Calculated properties

According to LDA, Tl4BiO2F3 (space group P4/nmm) has a volume of 20 Å³/atom.
At the r2SCAN level, La4NiPbSb3 (space group Immm) shows a volume of 32 Å³/atom.
At the r2SCAN+rVV10 level, Zr(OH)2S (space group P4mm) shows a volume of 12 Å³/atom.
At the r2SCAN level, Gd2OsO7 (space group P-1) shows a volume of 15 Å³/atom.
According to r2SCAN+D4, Si2AsH7 (space group Cmc21) has a volume of 14 Å³/atom.
At the r2SCAN+rVV10 level, MoTcO4Cl2 (space group P21/m) shows a volume of 21 Å³/atom.
At the r2SCAN level, ilmenite-type LiTaO3 (space group R-3) shows a volume of 11 Å³/atom. When LiTaO3 (R3c) is measured, the volume is 10.57 Å³/atom (293 K, diffraction).
According to r2SCAN+rVV10, U2OSe2 (space group P212121) has a volume of 23 Å³/atom.
At the r2SCAN+rVV10 level, BaSr3SbI5 (space group P2/m) shows a volume of 45 Å³/atom.
According to r2SCAN, SmMg2Pt2Sb3 (space group P3m1) has a volume of 24 Å³/atom.
According to r2SCAN+rVV10, LiScCrSe3 (space group P6322) has a volume of 20 Å³/atom.
According to r2SCAN, NaMoF6 (space group Fm-3m) has a volume of 18 Å³/atom. Experimentally, it has a volume of 17.19 Å³/atom (diffraction).